First-principles data

When PbZn3Se3Te (Pmm2, #25) is calculated with HISS, the average volume per atom is 27.7 Å³/atom. We ran r²SCAN+rVV10 on SiS2 (P42/nmc) and found that its average volume per atom is 20.8 Å³/atom. Experimentally, SiS2 (I-42d) has a volume of 21.34 Å³/atom (diffraction). We ran rigid-ion Morse (force field) on LiScSn2O6 (R3) (-1.2% uniaxial strain along [0001]) and found that its average volume per atom is 11.5 Å³/atom. We ran PBEsol+D3 on AsNO (P32) and found that its average volume per atom is 12.8 Å³/atom. We ran r²SCAN on KNa2Au3C6 (C2/m, #12) and found that its average volume per atom is 20.1 Å³/atom. We ran SG4 on Hf8Pd (I4/mmm, #139) and found that its average volume per atom is 20.7 Å³/atom. When InGaSe2 (P3m1) (at 2 GPa) is calculated with vdW-DF3-opt1, the average volume per atom is 25.0 Å³/atom. When Ba2ZrSnO6 (Fm-3m, #225) (under 3 GPa pressure) is calculated with r²SCAN, the average volume per atom is 14.2 Å³/atom. We ran r²SCAN+rVV10 on LaScS2 (P4/mmm, #123) and found that its average volume per atom is 22.0 Å³/atom. We ran PET-MAD-S 1.6 (machine-learned potential) on L12-ordered Au3Cu ((110) plane strained biaxially by -2%) and found that its average volume per atom is 16.1 Å³/atom. Experimentally, unstrained Au3Cu (Pm-3m) has a volume of 17.07 Å³/atom (diffraction). We ran HSE06 on Sc2Au2CdCu (I4/mmm, #139) and found that its average volume per atom is 18.2 Å³/atom. When Sr3CaS3O (Amm2, #38) is calculated with PBEsol, the average volume per atom is 23.8 Å³/atom.